{"formula": "zinc-blende AlAs", "sg": "F-43m", "case": "-2% biaxial strain in the (001) plane", "xc": "HSE06@PBE", "calculated band gap [eV]": 1.98, "experimental value": "unstrained AlAs (zinc blende, F-43m): band gap 2.2 eV (300 K)"}
{"formula": "In3AsSb2", "sg": "Imm2", "xc": "revPBE+D3(BJ)", "enthalpy of formation [eV/atom]": -0.02}
{"formula": "trigonal InAg", "sg": "No. 164", "case": "+2% biaxial strain in the (0001) plane", "xc": "AM05", "calculated band gap [eV]": 0.00}
{"formula": "cubic CuLi2As", "sg": "No. 225", "xc": "LDA", "remark": "doubtful: the cell is unstable against strain in DFT", "c11 [GPa]": 45.85, "c12 [GPa]": 76.37, "c44 [GPa]": 74.65}
{"formula": "monoclinic Ga5As4Sb", "sg": "No. 8", "case": "-1.5% uniaxial strain along [010]", "xc": "PET-OMat-S (machine-learned potential)", "strain energy per atom [meV atom⁻¹]": 1.633, "uniaxial normal stress (compression negative) [GPa]": -1.414}
{"formula": "wurtzite SiGe", "sg": "No. 186", "case": "+4.5% biaxial strain in the (0001) plane, other dimensions held", "xc": "GFN1-xTB (tight binding)", "calculated min. direct gap [eV]": 0.341}
{"formula": "orthorhombic AlGa2As3", "sg": "No. 44", "xc": "PBE", "a [Å]": 4.067, "lattice parameter b [Å]": 12.19, "c-axis lattice parameter [Å]": 5.737, "ρ_calc [g/cc]": 4.568, "nearest-neighbor distance averaged over all atoms [Å]": 2.484}
{"formula": "A15 Mo3Ga", "sg": "Pm-3n", "xc": "PBEsol", "V/N [Å^3/atom]": 14.8, "experimental value": "volume 15.05 Å³/atom (2 K, diffraction)"}
{"formula": "WRh", "sg": "Pm-3m", "xc": "r2SCAN", "remark": "doubtful: the cell isn't fully relaxed", "V/N [Å^3/atom]": 15.2}
{"formula": "Mg3CdF8", "sg": "Cmcm", "xc": "PBEsol", "ρ_calc [g/cc]": 3.894, "nearest-neighbor distance averaged over all atoms [Å]": 2.006, "a [Å]": 6.358, "lattice parameter b [Å]": 13.53, "c-axis lattice parameter [Å]": 6.687}
{"formula": "orthorhombic MoCo6Cd4O16", "sg": "No. 42", "xc": "PBE+U", "magnetic moment [μB per atom]": 0.00}
{"formula": "R-phase FeBiO3", "case": "+2.25% biaxial strain in the (0001) plane", "xc": "HSE06", "calculated min. direct gap [eV]": 3.212, "highest spin magnetic moment among all atomic sites [Bohr magnetons]": 4.126, "experimental value": "FeBiO3 (R3c): ordered moment 3.9 μB (for Fe, give or take 0.2, including the spin that spreads onto neighbouring oxygen, at 5 K, by inelastic neutron scattering, on a single crystal)"}